Compound, Space group, Case, experimental value, Method, Result
2H-WS₂, P6₃/mmc, uniaxially strained by +0.75% along [112̄0], "WS2 (P63/mmc): smallest direct gap 1.97 eV (roughly, as the A exciton's energy, at an unstated temperature, by spectroscopic ellipsometry, on exfoliated multilayer flakes)", vdW-DF-cx, theoretical minimum direct band gap 1.813 eV
KTaF6, P42/mcm, on the lattice of AgTaF6, -, evGW0@PBEsol, theoretical minimum direct band gap 11.65 eV
CuLuSe₂, P3m1, with the lattice vectors of CuGaSe₂, -, DFT-HSE06, theoretical minimum direct band gap 1.449 eV
LiInSSe, I2₁2₁2₁, -, -, HISS, theoretical minimum direct band gap 3.325 eV
BeTe, F4̄3m, "uniaxially strained by -2.25% along [110], zero transverse strain", unstrained BeTe (F-43m): smallest direct gap 4.1 eV (298 K), DFT-HSE06, theoretical minimum direct band gap 4.214 eV; E(ε) − E(0) 4.835 meV atom⁻¹; uniaxial tensile stress (negative in compression) -3.021 GPa
Lu6TeO12, R-3, -, -, HSEsol, theoretical minimum direct band gap 4.808 eV
In5P2As3, Imm2, -, "In5P2As3 (alloy, F-43m): band gap 0.79 eV (film, 77 K, photoluminescence)", r2SCAN0, theoretical minimum direct band gap 1.460 eV
Rb₂KInBr₄, P2/m, -, -, RS-DDH, theoretical minimum direct band gap 5.184 eV
Cs₃Au₂I, Immm, uniaxially strained by -2% along [001], -, DFT-HSE06, theoretical minimum direct band gap 3.324 eV; E(ε) − E(0) 0.553 meV atom⁻¹; uniaxial tensile stress (negative in compression) -0.161 GPa
3R-ScCuO₂, -, uniaxially strained by -1.2% along [0001], "unstrained ScCuO2 (3-layer polytype, R-3m): optical gap 3.88 eV (powder, UV-vis absorption spectra)", sX-LDA, theoretical minimum direct band gap 4.162 eV
1:2 ordered perovskite Ba₃CaTa₂O₉, -, +1.5% shear deformation between [11̄00] and [112̄0], -, DSH, theoretical minimum direct band gap 6.304 eV
ordered Hg₀.₂₅Zn₀.₇₅Se₀.₂₅Te₀.₇₅, R3m, with the lattice vectors of HgZn₃STe₃, -, DFT-HSE06, theoretical minimum direct band gap 0.762 eV
GaSbSe4, P-42c, on the lattice of GaPSe4, -, rVV10, theoretical minimum direct band gap 0.663 eV
Cu2ZnI4, I-42m, +1% uniaxial strain along [100], "Cu2ZnI4 (I-42m): band gap 3.1 eV (film, optical absorption)", WC, theoretical minimum direct band gap 1.545 eV
Cu₃PSe₄, I4̄2m, -, "Cu3PSe4 (Pmn21): band gap 1.4 eV (powder, 295 K, diffuse reflectance)", PBE0, theoretical minimum direct band gap 1.958 eV
Mg₃BN₃, P4/mmm, -2% biaxial strain parallel to (001), -, DFT-PBEsol, theoretical minimum direct band gap 0.579 eV